Simulation summary

* SiGe (P3m1), neutral Ge-on-Si antisite, 36-atom cell: HSE06 calculated widest gap near the Fermi level 1.167 eV, calculated gap between filled and empty levels 1.167 eV; vs experimental value: Si0.5Ge0.5 (alloy, amorphous): optical gap 1.45 eV (film, hydrogenated a-Si,Ge:H, about 50 at.% Ge, glow discharge, Tauc plot)
* Al₂O₃ (R-3, #148): LDA calculated widest gap near the Fermi level 5.889 eV, calculated gap between filled and empty levels 5.889 eV; vs experimental value: Al2O3 (α, R-3c): band gap 8.8 eV (300 K)
* Ga₂AlAs₃ (Cm, #8): HSE06@PBE calculated widest gap near the Fermi level 1.864 eV, calculated gap between filled and empty levels 1.864 eV
* ordered In₁.₅Al₀.₅O₃ (R3, #146), indium-site tungsten (site 1 of 3), site fraction 1/12: PW91 (remark: doubtful: the moment doesn't fit the electron count, so bands are partly filled on this k-mesh) calculated widest gap near the Fermi level 1.981 eV, calculated gap between filled and empty levels 0.000 eV
* ordered In₀.₅Al₀.₅P₀.₅As₀.₅ (P3m1, #156), arsenic-site selenium, with 25% selenium and +1% equibiaxial strain parallel to (0001) in the ordered crystal's frame: PBEsol calculated widest gap near the Fermi level 0.933 eV, calculated gap between filled and empty levels 0.000 eV
* wurtzite MgO, neutral interstitial oxygen, 48-site supercell: HSE06@PBE calculated widest gap near the Fermi level 5.064 eV, calculated gap between filled and empty levels 5.064 eV; vs experimental value: undoped MgO (cubic, Fm-3m): band gap 7.5 eV
* Al2PAs (R3m), under +1.5% of biaxial strain in the (0001) plane ({111} on the underlying cubic axes): PBE+D3 calculated widest gap near the Fermi level 1.560 eV, calculated gap between filled and empty levels 1.560 eV
* ordered Mg₀.₂₅Cd₀.₅Zn₀.₂₅O (Pm, #6): HSE06 calculated widest gap near the Fermi level 2.024 eV, calculated gap between filled and empty levels 2.024 eV
* Ge3Si3N8 (Pm): SCAN calculated widest gap near the Fermi level 3.661 eV, calculated gap between filled and empty levels 3.661 eV
* YIn₂Ga₉N₁₂ (P1, #1), neutral gallium vacancy defect (site 4 of 9), 24-site supercell: LDA (remark: doubtful) calculated widest gap near the Fermi level 0.298 eV
* SrTiO3 (P4/mmm), La substituting for Sr, under +1% of biaxial strain in the (001) plane, 1 in 6: PBE calculated widest gap near the Fermi level 2.029 eV, calculated gap between filled and empty levels 0.000 eV; vs experimental value: undoped SrTiO3 (cubic perovskite, Pm-3m): band gap 3.1 eV
* Se (P3₁21, #152), neutral fluorine interstitial, 27-site supercell: r2SCAN+rVV10 calculated widest gap near the Fermi level 0.614 eV, calculated gap between filled and empty levels 0.000 eV; vs experimental value: undoped Se (hexagonal selenium, P3121): band gap 1.8 eV (quoted experimental value)
* ordered W₀.₅Mo₀.₅Se₁.₅Te₀.₅ (P3m1, #156), tungsten-site tantalum, site fraction 1/4: PBE+D3(BJ) (remark: doubtful: the moment doesn't fit the electron count, so bands are partly filled on this k-mesh) calculated widest gap near the Fermi level 0.391 eV, calculated gap between filled and empty levels 0.000 eV
* hexagonal perovskite RbNiCl₃, neutral rubidium vacancy defect, 30-site supercell: HSE06 calculated widest gap near the Fermi level 3.320 eV, calculated gap between filled and empty levels 0.082 eV, net spin moment of the cell 11 μB, largest spin moment on one atom 1.563 μB
* InTe (R3m, #160), neutral tellurium vacancy defect (site 2 of 2), +1.2% biaxial strain in the (0001) plane, 28-atom supercell: HSEsol calculated widest gap near the Fermi level 0.303 eV, calculated gap between filled and empty levels 0.303 eV; vs experimental value: undoped InTe (tetragonal TlSe-type, I4/mcm): band gap 0.4 eV (77 K, scanning tunnelling spectroscopy)
* SiO₂ (C2, #5): WC calculated widest gap near the Fermi level 6.392 eV, calculated gap between filled and empty levels 6.392 eV; vs experimental value: SiO2 (quartz, P3121): band gap 9.0 eV (approximate)
* ordered SnS₁.₇₅Se₀.₂₅ (R3m, #160), neutral sulfur-on-tin antisite defect (next to 6 S), 24-site supercell: PBE+D3 calculated widest gap near the Fermi level 0.964 eV, calculated gap between filled and empty levels 0.964 eV
* zinc-blende SnC, carbon-site boron, site fraction 1/16: PBEsol calculated widest gap near the Fermi level 0.722 eV, calculated gap between filled and empty levels 0.000 eV
* GaAlN2 (P3m1), neutral N vacancy (next to 3 Al and 1 Ga), 32-atom cell: PBE (remark: doubtful: the moment doesn't fit the electron count, so bands are partly filled on this k-mesh) calculated widest gap near the Fermi level 2.223 eV, calculated gap between filled and empty levels 0.000 eV
* GaAl4As5 (I-4), neutral Ga-on-Al antisite, 30-atom cell: HSE06@PBE calculated widest gap near the Fermi level 2.073 eV, calculated gap between filled and empty levels 2.073 eV
* marcasite-type RuAs₂ (Pnnm, #58), ruthenium-site iridium, site fraction 1/8: HSE06 calculated widest gap near the Fermi level 0.731 eV, calculated gap between filled and empty levels 0.000 eV; vs experimental value: undoped RuAs2 (Pnnm): band gap 0.69 eV (powder, temperature-dependent resistivity)
* ordered PbS₀.₅Se₀.₂₅Te₀.₂₅ (P-1, #2), neutral selenium vacancy defect, 32-site supercell: PBEsol calculated widest gap near the Fermi level 0.275 eV, calculated gap between filled and empty levels 0.275 eV
* ordered Mg₀.₅Zn₀.₅O (P3m1, #156), neutral magnesium-on-zinc antisite defect, 36-site supercell: B3LYP+D4 calculated widest gap near the Fermi level 4.110 eV, calculated gap between filled and empty levels 4.110 eV; vs experimental value: Mg0.5Zn0.5O (alloy, P63mc): band gap 4.5 eV (film)
* ordered Mg₀.₇₅Cd₀.₁₂₅Zn₀.₁₂₅O (P2/m, #10): mBJ calculated widest gap near the Fermi level 4.602 eV, calculated gap between filled and empty levels 4.602 eV
* tetragonal rutile SnO₂, tin-site germanium, site fraction 1/8: HSE06@PBE calculated widest gap near the Fermi level 2.700 eV, calculated gap between filled and empty levels 2.700 eV; vs experimental value: SnO2 (P42/mnm): band gap 3.5 eV (n-type electrode)
* Au₂O₃ (Fdd2, #43): HSE06@PBE calculated widest gap near the Fermi level 2.479 eV, calculated gap between filled and empty levels 2.479 eV
* MgCdZn4O6 (P1), Ga substituting for Zn (site 4 of 4), 1 in 8: RPBE calculated widest gap near the Fermi level 0.713 eV, calculated gap between filled and empty levels 0.000 eV
* ordered Mo₀.₅W₀.₅S₂ (P-6m2, #187), molybdenum-site antimony, site fraction 1/4: B3LYP calculated widest gap near the Fermi level 0.347 eV, calculated gap between filled and empty levels 0.000 eV; vs experimental value: undoped Mo0.5W0.5S2 (alloy, P63/mmc): band gap 1.4 eV (photoluminescence at ambient conditions)
* MgSiO₃ (C2/m, #12): HSE06@PBE calculated widest gap near the Fermi level 6.705 eV, calculated gap between filled and empty levels 6.705 eV; vs experimental value: MgSiO3 (enstatite, Pbca): band gap 8.8 eV (300 K, normal-incidence specular reflectance)
* wurtzite SiC, carbon-site nitrogen, site fraction 1/18: LDA calculated widest gap near the Fermi level 2.251 eV, calculated gap between filled and empty levels 0.000 eV; vs experimental value: undoped SiC (2H, P63mc): band gap 3.2 eV
* ordered In₀.₄Ga₀.₂Al₀.₄P (Cm, #8), neutral interstitial aluminum, 30-site supercell: SCAN calculated widest gap near the Fermi level 1.273 eV, calculated gap between filled and empty levels 0.000 eV
* AlBAs₂ (I2₁2₁2₁, #24), arsenic-site phosphorus (site 1 of 3), site fraction 1/16: LDA calculated widest gap near the Fermi level 0.772 eV, calculated gap between filled and empty levels 0.772 eV